Calculated properties

rock-salt MgS (space group Fm-3m), +3% biaxial strain in the (001) plane by DFT (PBE) → atomic volume 18.6 A^3/atom [lab value: unstrained MgS (Fm-3m): volume 17.61 Å³/atom (diffraction)]
gallium aluminum oxide (GaAlO₃) (space group R3̄), pressurized to 1.5 GPa by DFT (PBEsol) → volumetric change -0.635 %
ZrTi3CrN5 (space group I4mm) by MACE-MPA-0 (machine-learned potential) → frequency of the lowest Γ-point optical mode (negative values denote imaginary frequencies) 99.09 cm-1
ZrPCl (space group P-4m2), at 2 GPa by DFT (PBEsol) → calculated direct gap Eg,dir 0.669 eV
magnesium cadmium chloride (MgCdCl₄), isolated sheet, both in-plane lattice constants changed by -0.75% by DFT (PBEsol) → E_vac − E_VBM 7.86 eV
indium gallium aluminum nitride (In₂GaAlN₄) (space group P3m1), P3m1 site ordering, fraction of unlike pairs = 20% by HSE06@PBE → calculated E_gap 1.47 eV
Sn₄S₅Se₃ (space group Cm), Cm site ordering, fraction of unlike pairs = 54% by PBE+D3(BJ) → calculated direct gap Eg,dir 0.898 eV [lab value: SnS1.25Se0.75 (alloy, P-3m1): optical gap 1.71 eV (300 K, piezoreflectance)]
B₃P₂N (space group Cmc2₁) by DFT (PBEsol) → ΔEf -0.36 eV per atom
FeCo₂Ni intermetallic (space group Pmmm) by PET-OMat-S (machine-learned potential) (remark: without LO-TO splitting) → maximum zone-center phonon frequency (no LO-TO splitting) 265 cm-1
YBaCuFeO₅ (space group P4mm) by rSCAN → total magnetic moment per atom 0.54 μB per atom
La5Pb3 (space group P63/mcm) by MACE-MPA-0 (machine-learned potential) → atomic volume 34.9 A^3/atom
indium aluminum oxide (InAl₃O₆) (space group R3) by PBE+D3 (remark: doubtful: it includes the strain energy of another functional's geometry) → ΔEf -2.67 eV per atom